PW91 run on orthorhombic cesium triiodide (001) [Pnma, #62], film 5.2 angstroms in thickness (remark: doubtful: it includes the strain energy of another functional's geometry) finished: surface energy = 0.1 J/m2
PBE run on orthorhombic NbTaLi₂O₆ [Amm2, #38], neutral Vac_Li defect, 30-atom supercell, referenced to the pure elements finished: defect formation energy = 4.9 eV
r²SCAN run on tetragonal AgCsF₃ [I4/mcm, #140] finished: ΔH_f = -2.1 eV atom⁻¹
r²SCAN run on Rb2Al2As2O7 [Imm2] finished: unit-cell parameter a = 5.448 Å, cell length b = 9.604 Å, c-axis length = 8.909 Å
PBE run on Al3N2P [Imm2], neutral P vacancy, 30-atom cell (remark: doubtful) finished: total magnetic moment per cell = 0.999 μB
r²SCAN run on rhombohedral Ti₇C₃N₄ [R3m, #160], S_N defect (site 3 of 4), 8.33% S doping finished: unit-cell parameter a = 3.046 Å, c-axis length = 52.41 Å, average bond length at the dopant site (6 nearest neighbors) = 2.367 Å, ΔV/V (per-atom volumes) = 2.781 %
HSE06@PBE run on rhombohedral GaInS₃ (112̄0) [R3c, #161], film 9.5 angstroms in thickness finished: computed band gap = 2.0 eV; vs experiment: bulk GaInS3 (P61): band gap = 2.73 eV (imaging spectroscopic ellipsometry)
r²SCAN run on CoPtAl2 [P4/mmm] finished: DOS near E_F (about ±0.4 eV) = 0.280 states/eV per atom, degree of spin polarisation around E_F = 19.67 %, largest single-site spin moment (m_max) = 1.043 μB
r²SCAN run on tetragonal indium (001) [I4/mmm, #139], film 6.7 angstroms in thickness finished: mean NN distance = 3.288 Å, extent of the slab's atomic coordinates along the surface normal = 4.494 Å, smallest interatomic separation = 3.288 Å
PBE run on trigonal ZnCuS₂ [P3m1, #156], Sb_Cu defect, biaxial ε_∥ = +2% on (0001), doping level 1/9 (remark: doubtful: it includes the strain energy of another functional's geometry) finished: substitution energy = -0.4 eV
LDA run on graphite (carbon) [P6₃/mmc, #194], ultrathin sheet, 5 ML (remark: doubtful) finished: energy of cleavage = 0.1 J/m2
WC run on ZrTiN2 [Pmmn], (010) surface, 8.8 Å film (remark: doubtful: it includes the strain energy of another functional's geometry) finished: surface energy = 1.5 J/m2
PBE0+D4 run on tetragonal In₂BAlN₄ (100) [I4̄, #82], film 11.4 angstroms in thickness finished: electron affinity (EA) = 4.2 eV
HSE06 run on ST12 germanium (001), 8.9 Å slab, dangling bonds saturated with H finished: ionisation energy = 5.4 eV
PBE run on cubic AgMg₂Li (110) [Fm3̄m, #225], film 7.1 angstroms in thickness finished: surface energy = 0.8 J/m2
PBEsol run on WRuO4, (010) film, about 14 Å thick ({110} on the underlying tetragonal axes), with S for the outermost O (remark: doubtful) finished: vacuum work function = 5.0 eV